- In4P2AsSb [Pmm2]: DFT-PBE volume 29.6 Å³/atom
- bismuth telluride [R-3m], atomically thin sheet, 2 layers: DFT (LDA) ionization energy 5.19 eV; vs expt.: Bi2Te3 (R-3m): ionisation energy = 5.3 eV (photoemission threshold)
- orthorhombic germanium monosulfide [Pnma], atomically thin sheet, 3 layers: rev-vdW-DF2 ionization energy 5.10 eV; vs expt.: GeS (orthorhombic layered, Pnma): ionisation energy = 5.74 eV (XPS)
- SnHfS4 [C2/m], atomically thin sheet, 3 layers: PW91 ionization energy 6.57 eV
- ReWB [Fmmm], (110) facet, 4.0 Å film: DFT-PBE density of states within about 0.2 eV of the Fermi level 0.562 states/eV per atom
- TaSe2 [P63/mmc], Bi substituting for Se, 1 in 16: optB88-vdW density of states within about 0.4 eV of the Fermi level 0.637 states/eV per atom
- Fe2SeTe [P-6m2]: DFT-PBE (remark: without LO-TO splitting) highest zone-center phonon frequency 190 cm-1
- AlGaInP3 [P3m1]: DFT-r2SCAN hole mass (harmonic mean over directions) 0.262 m_e